{"compound": "Zn2TcO4", "space_group": "C2221, No. 20", "method": "DFT-r2SCAN", "maximum local moment m_max [μ_B]": 1.39, "magnetisation μ_0M [T]": 0.00, "energy of the lowest non-ferromagnetic order relative to the ferromagnetic state [meV per magnetic atom]": -202}
{"compound": "TeO2", "space_group": "I-42d", "method": "r²SCAN+D4", "atomic volume [Å^3/atom]": 14.4, "measured": "TeO2 (P41212): volume 14.70 Å³/atom (diffraction)"}